Calculated properties

r²SCAN+rVV10 gives PtTeF2 in P2_1/m a ΔH_f of -1.25 eV atom⁻¹.
HISS predicts that ordered Hg0.8Zn0.2S0.8Se0.2 in R3m has a theoretical band-gap energy of 1.09 eV.
HSE06 gives AlRbS2 in Ama2 a cell length a of 5.817 Å, a b-axis lattice constant of 12.44 Å, a c lattice constant of 7.187 Å, a ρ_calc of 2.255 g/cc, an average nearest-neighbor distance ⟨d_NN⟩ of 2.528 Å and an average distance from Rb to its 12 nearest neighbors of 3.830 Å.
r²SCAN+rVV10 gives Sn3NbS8 in P-3m1 (remark: doubtful: it includes the strain energy of another functional's geometry) a formation energy referenced to the P-3m1 phases of SnS2 and NbS2 of 64.61 meV per atom.
PBEsol predicts that SrLi4Sb2 in R-3m has a Θ_D (elastic) of 309.7 K.
r²SCAN gives ordered Ga0.25Al0.75As in Cm (remark: without LO-TO splitting) a maximum zone-center phonon frequency (no LO-TO splitting) of 384 1/cm.
Experimentally, unstrained GaSe (P63/mmc) has a band gap of 2.0 eV. r²SCAN+D3(BJ) predicts that beta-gallium selenide in P6_3/mmc (+0.75% [1-100] uniaxial strain) has a theoretical band-gap energy of 1.42 eV.
B1WC gives ordered Cd0.25Hg0.25Zn0.5Se in Cm (-2% [100] uniaxial strain) a theoretical min. direct gap of 1.148 eV.
PET-MAD-S 1.6 (machine-learned potential) predicts that Cd3ZnSe3Te in Pm (-1.6% biaxial strain in the (010) plane) has a frequency of the lowest Γ-point optical mode (negative values denote imaginary frequencies) of 32.52 1/cm.
rSCAN gives AlNiRuTa in P4mm a theoretical band-gap energy of 0.00 eV.
LDA gives hexagonal nickel(II) telluride a DOS within ~0.2 eV of E_F of 0.524 states/eV per atom and an average Fermi velocity of 5.395 10⁵ m/s.
PBEsol predicts that Cu3SrS3O in Pm has a theoretical band-gap energy of 0.00 eV.